First-principles data

Calculations on Ga2ScInN4 in R3m, no. 160 with PET-MAD-S 1.6+D3(BJ) (machine-learned potential) yield a formation energy from the elements of -0.7 eV atom⁻¹.

Calculations on Ca2HfSnO6 in Fm-3m with PBE yield a V/N of 14 Å3/atom.

With r²SCAN, we obtain for cubic BaTiO3 (Pmmm initial structure) (remark: doubtful: it includes the strain energy of another functional's geometry) a formation energy from the elements of -3.4 eV atom⁻¹. In the lab, BaTiO3 (P4mm) shows a formation enthalpy of -394.8 kcal/mol.

With PBEsol, we obtain for Sr2SnTiO6 in Pmm2 a V/N of 13 Å3/atom.

Calculations on LiTiO3 in P4mm, no. 99 with r²SCAN yield a formation energy from the elements of -2.4 eV atom⁻¹.

Calculations on HgSO4 in F-43m with PBE+SOC yield an effective mass of electrons of 0.48 m0.

Calculations on Hf2ZrTiSe8 in P-42m, no. 111 with PBE+U yield an effective mass of electrons of 0.17 m0.

Calculations on Cs2SiS4 in C2/m, no. 12 with PBEsol yield an avg. 1NN shell distance (S site) of 2.124 Å.

Calculations on CoNi3Si4 in Pmc21, no. 26 (biaxially strained by +1.6% in the (001) plane) with r²SCAN yield a calculated bandgap of 0.0 eV.

With r²SCAN, we obtain for Ga2PAs in Cm, no. 8 (biaxially strained by -2% in the (100) plane) a hole conductivity effective mass (directional harmonic mean) of 0.203 m0, an elastic strain energy of 10.21 meV/atom and a direction-averaged in-plane stress σ_ip (positive for tension) of -3.748 GPa.

With PBEsol, we obtain for 2H-SiC in P63mc an effective mass of electrons of 0.35 m0. Measurements on SiC (α, P63mc) find an electron mass of 0.62 m_e (weighted average over directions).

Calculations on δ-WN in P-6m2 (+1% biaxial strain in the (0001) plane) with PBE yield an out-of-plane strain normal to (0001) of -0.790 %.

With MACE-MPA-0 (machine-learned potential), we obtain for Sb2TeSe in P3m1 (remark: doubtful: it includes the strain energy of another functional's geometry) a formation energy from the elements of -0.2 eV atom⁻¹.

With r²SCAN, we obtain for Al5PAs3Sb in Cm, no. 8 a calculated density of 3.612 g/cm^3, an average nearest-neighbor distance of 2.447 Å, a lattice parameter a of 13.43 Å, a b of 4.057 Å, a c-axis lattice parameter of 9.935 Å and an interaxial angle β in the conventional cell of 119.5 °.

Calculations on Fe in I4/mmm (-1% biaxial strain in the (001) plane) with PBE yield a calculated bandgap of 0.0 eV. When unstrained Fe (phase not stated) is measured, the band gap is 0 eV (a metal, no gap).

Calculations on wurtzite AlP in P63mc, no. 186 with PBEsol yield a lowest zone-center optical phonon frequency (negative if imaginary) of 99.09 1/cm, a one-third of the trace of the high-frequency dielectric tensor of 8.407, a direction-averaged n(0) of 2.900 and a double refraction (n_e − n_o) of 0.065. When AlP (zinc-blende, F-43m) is measured, the electronic permittivity is 7.5. When AlP (zincblende, F-43m) is measured, the refractive index is 3 (298 K).

Calculations on Mg6BSi2 in P-62m with SevenNet-l3i5 (machine-learned potential) yield a C44 of 27.20 GPa, a polycrystalline Poisson's ratio ν (Hill average) of 0.311, an isotropic aggregate V_P of 6.640 km/s, a transverse sound velocity v_t of the polycrystalline aggregate of 3.476 km/s and a θ_D from elastic constants of 441.9 K.

Calculations on FeGa2 in P4/mmm, no. 123 with PBE yield a formation energy from the elements of -0.1 eV atom⁻¹.

Calculations on tetragonal perovskite SrHfO3 (biaxially strained by -0.75% in the (001) plane) with MACE-MPA-0+D3(BJ) (machine-learned potential) yield a V/N of 14 Å3/atom.

Calculations on HfTiN2 in P4/mmm, no. 123 (using the HfZrN2 cell parameters) with PBE yield a density of states within about 0.2 eV of the Fermi energy of 0.463 states/eV per atom, an average band velocity magnitude at E_F of 6.711 10⁵ m/s, a G_VRH of 127.2 GPa, a Hill Young's modulus E_H of 303.5 GPa, a C11 of 343.2 GPa and a C12 of 75.77 GPa.

Calculations on LiSb3O8 in P21/c (at 3 GPa) with mBJ yield a calculated bandgap of 2.8 eV.

With PBEsol, we obtain for GeSi5N8 in R-3m, no. 166 (biaxially strained by +0.75% in the (0001) plane) a V/N of 9 Å3/atom.

Calculations on InTe in P63/mmc, no. 194 with PBE+D3(BJ) yield a V/N of 35 Å3/atom. As measured, InTe (Fm-3m) has a volume of 29.22 Å³/atom (diffraction).

With PET-MAD-S 1.6 (machine-learned potential), we obtain for LuPb2AsO6 in P4/mmm, no. 123 (pressurized to 10 GPa) a V/N of 13 Å3/atom.